Computed values

At the DFT-PBE level, LuAgSSe (#109) shows a V/N of 23 Å³/atom. At the SevenNet-0 (machine-learned potential) level, MgZnO2 (#156) (P3m1-ordered, unlike-pair fraction 12%) shows a V/N of 12 Å³/atom. At the r2SCAN+D3(BJ)-ATM level, Ba3Ti2SnO9 (#65) (uniaxially strained by +2.4% along [100]) shows a V/N of 13 Å³/atom. According to DFT-PBEsol, IrWO5 (#38) has a V/N of 13 Å³/atom. According to PET-MAD-S 1.6 (machine-learned potential), Cu2NF (#115) ((001) biaxial strain, ε = -1.6%) has a V/N of 11 Å³/atom. At the MACE-MPA-0+D3(BJ) (machine-learned potential) level, LaAgTi2O6 (#123) ((001) biaxial strain, ε = +2.4%) shows a V/N of 12 Å³/atom. According to TPSS, B2NP (#160) has a V/N of 9 Å³/atom. Measurements on AgAl (R-3m) find a volume of 17.18 Å³/atom (diffraction). According to r2SCAN+rVV10, AgAl (P-3m1) has a V/N of 16 Å³/atom. At the DFT-PBEsol level, HfZrO4 (#115) shows a V/N of 11 Å³/atom. At the DFT-PBE level, ScInN2 (#166) shows a V/N of 12 Å³/atom. At the SevenNet-0 (machine-learned potential) level, Al4As3Sb (#160) (external pressure of 4 GPa) shows a V/N of 24 Å³/atom. According to PET-MAD-S 1.6 (machine-learned potential), Ge3Si3N8 (#6) ((010) biaxial strain, ε = +0.8%) has a V/N of 11 Å³/atom. At the DFT (LDA) level, LaRu2Cd2B (#123) ((001) biaxial strain, ε = +4.5%) shows a V/N of 18 Å³/atom. Measurements on CdSe (P63mc) find a volume of 28.05 Å³/atom (diffraction). According to PET-OMAD-S (machine-learned potential), wurtzite CdSe (P63mc) has a V/N of 28 Å³/atom. According to PET-OMAD-S+D3(BJ) (machine-learned potential), ScInO3 (R3c) (-0.75% biaxial strain in the (10-10) plane) has a V/N of 12 Å³/atom. When Sb (Pm-3m) at ambient pressure is measured, the volume is 31.55 Å³/atom (diffraction). According to DFT-PBEsol, Sb (#221) (external pressure of 1.5 GPa) has a V/N of 28 Å³/atom.